{"formula": "Ge2Si", "sg": "P3m1", "case": "neutral Ge-on-Si antisite (Ge_Si) (site 2 of 4), 36-atom cell, Si-rich", "xc": "PBEsol", "remark": "doubtful", "formation enthalpy [eV]": -0.05}
{"formula": "Hf2ZrTiS8", "sg": "P2/m", "xc": "LDA", "remark": "doubtful: it includes the strain energy of another functional's geometry", "ΔEf [eV/atom]": -1.61}
{"formula": "MgNi4S6", "sg": "R-3", "case": "(0001) surface, 10.7 Å film", "xc": "PBEsol", "electron work function [eV]": 5.11}
{"formula": "BP", "sg": "P63/mmc", "case": "sheet, 3 layers", "xc": "rev-vdW-DF2", "mean distance to the closest neighbouring atom [Å]": 1.853, "thickness between the outermost atoms [Å]": 7.157, "average interlayer spacing [Å]": 3.577}
{"formula": "Fe2PdPt", "sg": "Pmmm", "xc": "LDA", "DOS near EF (about ±0.2 eV) [states/eV per atom]": 0.687, "mean Fermi velocity ⟨vF⟩ [10⁵ m/s]": 4.115, "spin polarization near EF [%]": -41.84, "max. atomic spin moment ms [Bohr magnetons]": 2.769}
{"formula": "Cd4MgSe2Te4Zn", "sg": "P3m1", "xc": "PET-OMAD-S (machine-learned potential)", "incompressibility [GPa]": 43}
{"formula": "Nb2PdS6", "sg": "C2/m", "xc": "r2SCAN+D3(BJ)", "average interlayer spacing [Å]": 5.802}
{"formula": "Ge2IrNiPd2 (010)", "sg": "P2_1/m", "case": "3.8 Å film", "xc": "PBE", "surface energy γ [J/m²]": 1.41}
{"formula": "MoPt2 (010)", "sg": "Immm", "case": "5.9 Å film", "xc": "PBE", "DOS near EF (about ±0.2 eV) [states/eV per atom]": 1.325}
{"formula": "GaGeTe", "sg": "R-3m", "case": "sheet, 1 layer", "xc": "LDA", "IP [eV]": 5.19}
{"formula": "CsGa2RbS4", "sg": "C2", "xc": "PBE", "modulus of rigidity (Hill average) [GPa]": 6.18, "Hill-averaged Young's modulus [GPa]": 16.14}
{"formula": "CsMn2P2 (101)", "sg": "I4/mmm", "case": "3.7 Å film", "xc": "LDA", "remark": "doubtful: it includes the strain energy of another functional's geometry", "surface energy γ [J/m²]": 1.05}
{"formula": "AsIn3PSb (100)", "sg": "Imm2", "case": "4.4 Å film", "xc": "HSE06", "computed band-gap energy [eV]": 1.71}
{"formula": "hexagonal gallium(III) phosphide (11-20)", "case": "9.7 Å film", "xc": "PBEsol", "surface energy γ [J/m²]": 0.77, "measured": "GaP (zinc-blende, F-43m): surface energy 1.9 J/m² ((110) face)"}
{"formula": "Al3NiPtRh", "sg": "C2", "case": "substitutional Ag impurity at the Ni site (Ag_Ni), 1 in 4", "xc": "PBE", "DOS near EF (about ±0.4 eV) [states/eV per atom]": 0.431}
{"formula": "LaBiOSe2", "sg": "P4/nmm", "case": "(100) surface, 8.2 Å film", "xc": "PBEsol", "mean distance to the closest neighbouring atom [Å]": 2.511, "height difference between the highest and lowest nuclei in the film [Å]": 6.595, "smallest interatomic separation [Å]": 2.255}
{"formula": "Al3As3In3PSb2", "sg": "P31m", "xc": "PBEsol", "crystallographic density Dx [g cm⁻³]": 4.755, "mean distance to the closest neighbouring atom [Å]": 2.510, "unit cell dimension a [Å]": 7.325, "cell length c [Å]": 6.949, "avg. distance from P to its 4 NNs [Å]": 2.436, "avg. distance from Sb to its 4 NNs [Å]": 2.709}
{"formula": "AlHgInO4", "sg": "Cm", "xc": "MACE-MPA-0 (machine-learned potential)", "V/N [A^3/atom]": 12.9}
{"formula": "CuAuSn", "sg": "I4/mmm", "xc": "revPBE", "DOS near EF (about ±0.2 eV) [states/eV per atom]": 0.294}
{"formula": "Ge3SiSn2 (11-20)", "sg": "P3m1", "case": "4.2 Å film, hydrogen-capped", "xc": "r2SCAN", "surface energy γ relative to the bulk crystal and gas-phase H2 [J/m²]": 0.289}
{"formula": "lacunar spinel GaNb4Se8", "xc": "GFN1-xTB (tight binding)", "DOS near EF (about ±0.4 eV) [states/eV per atom]": 0.954}
{"formula": "Li2N2Sn (11-20)", "sg": "P-3m1", "case": "8.1 Å film", "xc": "r2SCAN", "surface energy γ [J/m²]": 1.61}
{"formula": "Al3As2P (100)", "sg": "I-4m2", "case": "7.9 Å film", "xc": "PBE+D3", "IP [eV]": 5.44}
{"formula": "CoNi3Si8", "sg": "Pmmm", "case": "neutral Co-on-Si antisite (Co_Si) (next to 2 Co, 2 Ni and 6 Si), 24-atom cell, from the pure elements", "xc": "SCAN", "remark": "doubtful: it includes the strain energy of another functional's geometry", "formation enthalpy [eV]": 0.76}
{"formula": "CSi3", "sg": "P3m1", "xc": "PBEsol", "DOS near EF (about ±0.4 eV) [states/eV per atom]": 0.213}
{"formula": "GaSe (gallium(II) selenide)", "sg": "P-6m2", "xc": "PBE+D3(BJ)", "V/N [A^3/atom]": 24.4, "measured": "volume 24.14 Å³/atom (diffraction)"}
{"formula": "CoSiV (100)", "sg": "Pnma", "case": "8.9 Å film", "xc": "PBEsol", "electron work function [eV]": 4.88}
{"formula": "ordered NbAs1.5P0.5", "sg": "Cm", "xc": "r2SCAN", "smallest interatomic separation [Å]": 2.423}
{"formula": "TiNbB2", "sg": "Amm2", "case": "(010) surface, 4.9 Å film", "xc": "r2SCAN+rVV10+SOC", "remark": "doubtful: it includes the strain energy of another functional's geometry", "surface energy γ [J/m²]": 4.01}
{"formula": "ordered ZnTe0.75Se0.25", "sg": "P-43m", "xc": "MACE-MPA-0 (machine-learned potential)", "incompressibility [GPa]": 48}
{"formula": "BrLiO4", "case": "substitutional Cl impurity at the Br site (Cl_Br) in a sheet, 1 in 4", "xc": "PET-OMat-S (machine-learned potential)", "energy of substitution [eV]": -1.56}
{"formula": "ZrN (zirconium mononitride)", "sg": "P6_3/mmc", "case": "(10-10) face, 8.2 Å film", "xc": "rVV10", "electron work function [eV]": 3.85, "measured": "ZrN (Fm-3m): work function 3.9 eV"}